Computed values

ordered CdS0.5Se0.5 (P3m1) by PBEsol -> calculated smallest direct gap 0.669 eV
β-silicon nitride, starting from the P63 structure by HSE06@PBE -> calculated smallest direct gap 5.960 eV; vs lab value: Si3N4 (cubic spinel, Fd-3m): band gap 4.8 eV (powder, soft X-ray absorption and emission spectroscopy)
tungsten disulfide, nanosheet by PBE0@PBE -> calculated smallest direct gap 3.135 eV
ordered Zn0.5Hg0.5S0.5Se0.5 (Pmm2), (001)-plane biaxial strain: +3% by HSE06 -> calculated smallest direct gap 1.108 eV
MnPS3 (C2/m), +1.5% uniaxial strain along [010] by PBE0 -> calculated smallest direct gap 3.759 eV, largest spin moment on one atom 4.427 μB; vs lab value: unstrained MnPS3 (monoclinic layered, antiferromagnetic, C2/m): ordered moment 4.43 μB (for Mn, neutron powder diffraction); unstrained MnPS3 (C2/m): band gap 3.0 eV
Zn2MgTe3 (P3m1) by HSE06@PBE -> calculated smallest direct gap 2.230 eV
open-framework silicon (Si24), under uniaxial strain of -3.6% in the [010] direction, other dimensions fixed by vdW-DF-C09 -> calculated smallest direct gap 0.389 eV; vs lab value: unstrained Si (Cmcm): smallest direct gap 1.39 eV (powder, optical absorption edge)
potassium sulfide (Fm-3m) by RPBE -> calculated smallest direct gap 2.745 eV
zinc oxide, +1.2% strain applied along the [0001] axis by GW (G₀W₀@PBEsol) -> calculated smallest direct gap 1.830 eV; vs lab value: unstrained ZnO (P63mc): band gap 3.2 eV (bulk)
Hf4SO7 (P1), +2% uniaxial strain along [010], other dimensions held by LDA -> calculated smallest direct gap 3.171 eV
GeSiC (Imm2), +2% biaxial strain in the (001) plane, other dimensions held by GFN1-xTB (tight binding) (remark: doubtful: the gap is so narrow that the bands may be crossed or inverted) -> calculated smallest direct gap 0.059 eV
ordered PtZr0.5Ti0.5S4, nanosheet, fixed Hf2ZrTiS8 cell by HSEsol -> calculated smallest direct gap 1.707 eV
beta-quartz silica by LDA -> calculated smallest direct gap 5.606 eV; vs lab value: SiO2 (P42/mnm): optical gap 8.75 eV (single crystal, 290 K, optical absorption threshold)
cubic BaTiO3 (Pm-3m), started as Pmmm by GW (G₀W₀@LDA) -> calculated smallest direct gap 3.262 eV; vs lab value: band gap 3.41 eV (thermal gap from high-temperature equilibrium conductivity (above 600 C), conductivity minimum vs PO2)
NaNCO (R3m) by LDA -> calculated smallest direct gap 4.358 eV
Al3PAs2 (Imm2) by r2SCAN0 -> calculated smallest direct gap 3.165 eV
ordered Ca0.5Sr0.5TiO3 (Amm2), (001)-plane biaxial strain: -2% by PBE0 -> calculated smallest direct gap 4.828 eV
scandium tantalate (I-4m2) by LDA -> calculated smallest direct gap 2.916 eV
ordered W0.5Mo0.5Te2 (P-3m1) by rev-vdW-DF2 -> calculated smallest direct gap 0.915 eV
HfSiC2 (P6_3mc) by HSE06@PBE -> calculated smallest direct gap 1.642 eV
ordered MoS0.25Se1.75 (P3m1), (0001)-plane biaxial strain: -0.5% by HSE06@PBE -> calculated smallest direct gap 1.652 eV
germanium disulfide (Ibam), (001)-plane biaxial strain: +1.2% by HSE06+D3(BJ) -> calculated smallest direct gap 3.248 eV
Cd3ZnSe4 (P3m1), +1.5% uniaxial strain along [11-20] by HSE06 -> calculated smallest direct gap 1.677 eV
germanium monosulfide, nanosheet by optB88-vdW (remark: doubtful: it relaxed to a cell whose proportions differ from the given one's by over 8%) -> calculated smallest direct gap 1.777 eV